| formula | symmetry | system | method | remark | result | experimental value |
|---|---|---|---|---|---|---|
| NbW4Mo | C2/m | at 2 GPa | r2SCAN | - | lattice parameter a 9.526 angstrom; unit cell dimension b 4.498 angstrom; unit-cell edge length c 5.491 angstrom; mass per unit volume 15.95 g/cc; average nearest-neighbor distance ⟨d_NN⟩ 2.741 angstrom; shortest Nb–neighbor distance in the first coordination shell 2.746 angstrom | - |
| NbPtCu4 | F-43m | +1.6% biaxial strain in the (110) plane | MACE-MPA-0 (machine-learned potential) | without LO-TO splitting | ω_max(Γ) 309 cm^-1 | - |
| Ni2B | I4/mcm | -1% biaxial strain in the (001) plane | r2SCAN | - | lowest Γ-point phonon frequency excluding acoustic modes (imaginary reported as negative) 153.6 cm^-1 | - |
| rocksalt SrO | - | -1.6% biaxial strain in the (001) plane | PBEsol | - | average volume per atom 16.5 Å3/atom | unstrained SrO (Fm-3m): volume = 17.19 Å³/atom (298 K, diffraction) |
| HfSnO4 | P-421m | - | r²SCAN0 | - | computed band-gap energy 5.61 eV | - |
| Y3PdCd2 | P4/mmm | - | r2SCAN | - | mass per unit volume 6.782 g/cc; average nearest-neighbor distance ⟨d_NN⟩ 3.130 angstrom; lattice parameter a 3.628 angstrom; unit-cell edge length c 11.12 angstrom; ⟨d⟩ from the Cd site to its 14 NNs 3.410 angstrom | - |
| SrSnO3 | Cmcm | +1.6% uniaxial strain along [100] | HSE06 | - | computed band-gap energy 3.94 eV | unstrained SrSnO3 (perovskite, Pnma): optical gap = 4.06 eV |
| rock-salt ZnTe | Fm-3m | - | RPA@r²SCAN | - | relative energy vs. the sphalerite-type polymorph 337.2 meV per atom | - |
| ScAlSn | I4/mmm | - | PET-OMat-S (machine-learned potential) | - | C44 14.86 GPa; ν (Hill average) 0.325; polycrystalline longitudinal elastic wave velocity v_l 4.580 km/s; isotropic aggregate V_S 2.335 km/s; θ_D from the mean sound velocity 280.8 K | - |
| TiCr3 | Immm | - | r2SCAN | - | N(E) within ~0.2 eV of E_F 0.807 states/eV per atom; Fermi velocity averaged over the Fermi surface 3.482 10⁵ m/s | - |
| ZrTiVN3 | Imm2 | - | HSE06 | - | formation energy from the elements -1.51 eV atom⁻¹ | - |
| In3Ga2As5 | R3m | +3% biaxial strain in the (0001) plane | B1WC | doubtful | computed band-gap energy 0.47 eV | - |